Formula & Space group & System & Functional & Remark & Result & lab value \\
\hline
NbW2MoS8 & P-6m2 & - & r2SCAN+D3(BJ) & doubtful & density of states within about 0.4 eV of the Fermi level 0.182 states/eV per atom & - \\
MgIn2S4 & #141 & Na-for-Mg substitution, 1 of 4 replaced & PBEsol & - & substitution energy 2.15 eV & - \\
monoclinic ZrO2 & P21/c & (010) surface, 10.5 Å film & HSE06@PBE & - & computed band gap 3.51 eV & bulk ZrO2 (P21/c): band gap = 5.3 eV \\
Ba2MnO3 & #15 & Ga-for-Mn substitution, 1 of 4 replaced & r2SCAN+rVV10 & not the ground state; doubtful: it includes the strain energy of another functional's geometry & substitution energy 0.81 eV & - \\
CuV2O6 & #2 & (100) surface plane, d_slab = 10.4 Å & PBEsol & - & largest spin moment on one atom 0.546 μB & - \\
Hf3ZnN & #63 & - & LDA & - & density of states within about 0.4 eV of the Fermi level 0.612 states/eV per atom & - \\
ordered Cs0.25K0.75Cl & #229 & - & LDA & - & bulk modulus 28 GPa & - \\
Al3As2Sb & #119 & neutral Sb-site vacancy, 30-atom supercell, referenced to the pure elements & PBEsol & - & formation energy 2.45 eV & - \\
GaBAl10N12 & #1 & - & PBE & - & density 3.487 g/cm³; mean distance to the nearest neighbour 1.834 Å; lattice constant a 5.856 Å; lattice constant b 6.195 Å; lattice constant c 7.924 Å; mean distance from Ga to its 4 nearest neighbours 1.978 Å & - \\
Ta2NbSi6 & C222 & (001) surface, 13.2 Å film & vdW-DF-C09 & doubtful: it includes the strain energy of another functional's geometry & surface energy 2.87 J/m² & - \\
In3NAsSb & #156 & neutral In-site vacancy (next to 1 As and 3 Sb), 24-atom supercell, referenced to the pure elements & MACE-MPA-0 (machine-learned potential) & - & formation energy 0.50 eV & - \\
ordered Zn0.5Cd0.5In2O4 & #119 & - & r²SCAN & - & lattice constant a 6.429 Å; lattice constant c 9.090 Å & - \\
ordered W0.5Mo0.5Se0.5Te1.5 & #156 & neutral Mo antisite on the Te site (site 2 of 3), 24 atoms per supercell & rev-vdW-DF2 & - & computed gap between filled and empty levels 0.000 eV & - \\
PtTe2 & #164 & (11-20) surface plane, d_slab = 8.1 Å & PBEsol & - & work function 4.76 eV & PtTe2 (1T, P-3m1): work function = 4.65 eV (single crystal, (001) face, ultraviolet photoelectron spectroscopy) \\
Sc8AlGaN10 & P-1 & - & HSE06 & - & computed band gap 1.41 eV & - \\
Na3As-type Na3Sb & - & (0001) surface plane, d_slab = 14.2 Å & r²SCAN & - & electron affinity 1.85 eV & Na3Sb (hexagonal, P63/mmc): electron affinity = 2.5 eV (n-type photocathode) \\